Computed values

PBEsol gives Mg3ZnSe4 [P-6m2] a ρ of 3.965 g/cm3, an average distance from each atom to its closest neighbor of 2.558 Å, a unit cell dimension a of 4.431 Å, a c of 11.19 Å and an average Se-site bond length (5 nearest neighbors) of 2.654 Å.

PBEsol gives tetragonal SrFe2P2 [I4/mmm] a ρ of 5.473 g/cm3, an average distance from each atom to its closest neighbor of 2.374 Å, a unit cell dimension a of 3.779 Å, a c of 11.10 Å and an average P-site bond length (4 nearest neighbors) of 2.176 Å. Measurements on it find a = 3.825, c = 11.612 Å (crystal structure determination).

PBE predicts that CrMoC2 [R-3m] has a ρ of 7.427 g/cm3, an average distance from each atom to its closest neighbor of 2.106 Å, a unit cell dimension a of 3.032 Å, a c of 14.49 Å and an average Mo-site bond length (6 nearest neighbors) of 2.170 Å.

PBEsol predicts that Ag2In2Bi [Cm] has a ρ of 9.629 g/cm3, an average distance from each atom to its closest neighbor of 2.984 Å, a unit cell dimension a of 9.864 Å, a unit-cell parameter b of 4.455 Å, a c of 6.878 Å and a lattice angle β of the conventional cell of 131.7 °.

PBEsol predicts that orthorhombic CaCd2ZnO4 [Amm2] has a ρ of 5.352 g/cm3, an average distance from each atom to its closest neighbor of 2.077 Å, a unit cell dimension a of 3.516 Å, a unit-cell parameter b of 7.074 Å, a c of 9.836 Å and an average Ca-site bond length (4 nearest neighbors) of 2.187 Å.

PBEsol predicts that rhombohedral PbSi4CGe4 [R3m] has a ρ of 5.071 g/cm3, an average distance from each atom to its closest neighbor of 2.295 Å, a unit cell dimension a of 3.532 Å, a c of 56.55 Å and a d_avg (Pb site to first-shell neighbours) of 2.466 Å.

r2SCAN predicts that Mg3Hg3S5Se [P3m1] has a ρ of 5.080 g/cm3, an average distance from each atom to its closest neighbor of 2.503 Å, a unit cell dimension a of 4.127 Å, a c of 20.25 Å and an average Hg-site bond length (4 nearest neighbors) of 2.574 Å.

PBEsol gives GeSnO3 [Pm-3m] a ρ of 6.173 g/cm3, an average distance from each atom to its closest neighbor of 2.170 Å, a unit cell dimension a of 4.008 Å and an average Sn-site bond length (6 nearest neighbors) of 2.004 Å.

PBEsol predicts that monoclinic Nb2ZrRe [P2/m] has a ρ of 11.06 g/cm3, an average distance from each atom to its closest neighbor of 2.736 Å, a unit cell dimension a of 2.907 Å, a unit-cell parameter b of 4.539 Å, a c of 5.383 Å and a lattice angle β of the conventional cell of 101.7 °.

PBE gives Mg4Se3S [Pm-3m] a ρ of 3.780 g/cm3, an average distance from each atom to its closest neighbor of 2.719 Å, a unit cell dimension a of 5.438 Å and an average Mg-site bond length (6 nearest neighbors) of 2.719 Å.

r2SCAN predicts that InAlO3 [Imma] has a ρ of 6.335 g/cm3, an average distance from each atom to its closest neighbor of 1.937 Å, a unit cell dimension a of 5.248 Å, a unit-cell parameter b of 7.493 Å, a c of 5.061 Å and an average In-site bond length (5 nearest neighbors) of 2.181 Å.

PBE gives rhombohedral GaAl3O6 [R32] a ρ of 4.504 g/cm3, an average distance from each atom to its closest neighbor of 1.894 Å, a unit cell dimension a of 4.875 Å and a c of 26.51 Å.

PBEsol predicts that NaAgNb2O6 [R3] has a ρ of 5.717 g/cm3, an average distance from each atom to its closest neighbor of 1.996 Å, a unit cell dimension a of 5.493 Å, a c of 13.76 Å and an average Ag-site bond length (6 nearest neighbors) of 2.543 Å.

PBE+D3(BJ) gives hexagonal In2NP [P-6m2] a ρ of 5.403 g/cm3, an average distance from each atom to its closest neighbor of 2.330 Å, a unit cell dimension a of 4.035 Å, a c of 5.986 Å and an average In-site bond length (3 nearest neighbors) of 2.330 Å.

r2SCAN gives orthorhombic Sn2GeSiS8 [Pmmm] a ρ of 3.853 g/cm3, an average distance from each atom to its closest neighbor of 2.400 Å, a unit cell dimension a of 3.558 Å, a unit-cell parameter b of 8.474 Å, a c of 8.500 Å and a d_avg (S site to first-shell neighbours) of 2.514 Å.

PBE gives orthorhombic divanadium trioxide [Pnma] a ρ of 5.275 g/cm3, an average distance from each atom to its closest neighbor of 2.009 Å, a unit cell dimension a of 7.240 Å, a unit-cell parameter b of 2.730 Å, a c of 9.550 Å and an average V-site bond length (7 nearest neighbors) of 2.105 Å. In the lab, V2O3 (karelianite, R-3c) shows a density of 5.0216 g/cm³ (X-ray density).

PBE gives monoclinic YAl3N4 [Cm] a ρ of 3.770 g/cm3, an average distance from each atom to its closest neighbor of 1.943 Å, a unit cell dimension a of 11.92 Å, a unit-cell parameter b of 3.292 Å, a c of 5.763 Å and a lattice angle β of the conventional cell of 118.4 °.

PBEsol gives rhombohedral TaMo [R-3m] a ρ of 13.64 g/cm3, an average distance from each atom to its closest neighbor of 2.727 Å, a unit cell dimension a of 3.062 Å, a c of 12.46 Å and an average Ta-site bond length (6 nearest neighbors) of 2.727 Å.

r2SCAN gives tetragonal Al3Ge2 [P4/mbm] a ρ of 4.303 g/cm3, an average distance from each atom to its closest neighbor of 2.678 Å, a unit cell dimension a of 7.565 Å, a c of 3.050 Å and a d_avg (Al site to first-shell neighbours) of 2.735 Å.

PBEsol predicts that 2H-zinc monoselenide has a ρ of 5.337 g/cm3, an average distance from each atom to its closest neighbor of 2.442 Å, a unit cell dimension a of 3.982 Å, a c of 6.543 Å and an average Se-site bond length (4 nearest neighbors) of 2.443 Å. Experiment gives it a density of 5.266 g/cm³ (wurtzite) and a = 3.996 Å (wurtzite, 298 K, metastable phase).

PBEsol gives TaV6N7 [R-3] a ρ of 7.833 g/cm3, an average distance from each atom to its closest neighbor of 1.945 Å, a unit cell dimension a of 7.775 Å, a c of 7.103 Å and an average V-site bond length (6 nearest neighbors) of 2.070 Å.

PBEsol gives rock-salt ytterbium(II) selenide [Fm-3m] (+2% isotropic strain within the (001) plane) a ρ of 8.303 g/cm3 and a perpendicular strain ε⊥ along the (001) normal of -0.405 %.

PBE gives tetragonal B2NSb [P-4m2] a ρ of 5.394 g/cm3, an average distance from each atom to its closest neighbor of 1.878 Å, a unit cell dimension a of 2.737 Å, a c of 6.467 Å and an average Sb-site bond length (4 nearest neighbors) of 2.737 Å.

rev-vdW-DF2 predicts that monoclinic InB5N4As2 [Cm] (remark: doubtful: the cell's symmetry or starting geometry may have kept it from a lower structure) has a ρ of 3.779 g/cm3, an average distance from each atom to its closest neighbor of 1.619 Å, a unit cell dimension a of 15.29 Å, a unit-cell parameter b of 2.888 Å, a c of 9.521 Å and a lattice angle β of the conventional cell of 128.4 °.

PBEsol predicts that inverse perovskite Sc3InN has a ρ of 5.095 g/cm3, an average distance from each atom to its closest neighbor of 2.389 Å, a unit cell dimension a of 4.413 Å and an average Sc-site bond length (2 nearest neighbors) of 2.207 Å. In the lab, Sc3InN (Pm-3m) shows a = 4.448 Å (cubic).

LDA gives tetragonal Cs2LiSbCl6 [P4/mmm] a ρ of 3.664 g/cm3, an average distance from each atom to its closest neighbor of 2.722 Å, a unit cell dimension a of 5.156 Å, a c of 10.35 Å and an average Cl-site bond length (2 nearest neighbors) of 2.581 Å.

PBE+D3(BJ) predicts that hexagonal InGaTe2 [P-6m2] has a ρ of 5.618 g/cm3, an average distance from each atom to its closest neighbor of 2.694 Å, a unit cell dimension a of 4.198 Å, a c of 17.03 Å and an average Te-site bond length (3 nearest neighbors) of 2.774 Å.

PBEsol predicts that tetragonal IrCuAl4 [P4/mmm] has a ρ of 6.066 g/cm3, an average distance from each atom to its closest neighbor of 2.535 Å, a unit cell dimension a of 4.292 Å, a c of 5.403 Å and an average Ir-site bond length (10 nearest neighbors) of 2.570 Å.

PBEsol gives cubic Ca3Ga [Fm-3m] a ρ of 2.706 g/cm3, an average distance from each atom to its closest neighbor of 3.358 Å, a unit cell dimension a of 7.755 Å and an average Ca-site bond length (8 nearest neighbors) of 3.358 Å.

rev-vdW-DF2 gives trigonal NbTa2ReSe8 [P3m1] a ρ of 8.146 g/cm3, an average distance from each atom to its closest neighbor of 2.585 Å, a unit cell dimension a of 3.433 Å, a c of 25.43 Å and an average Se-site bond length (3 nearest neighbors) of 2.586 Å.

PBEsol gives B2 YRh a ρ of 8.206 g/cm3, an average distance from each atom to its closest neighbor of 2.932 Å, a unit cell dimension a of 3.386 Å and an average Rh-site bond length (8 nearest neighbors) of 2.932 Å. As measured, it has a = 3.41 Å (CsCl type, 298 K).

PBE predicts that cubic CdIn [Pm-3m] has a ρ of 7.274 g/cm3, an average distance from each atom to its closest neighbor of 3.230 Å, a unit cell dimension a of 3.729 Å and a shortest In–X distance (X any atom) of 3.230 Å.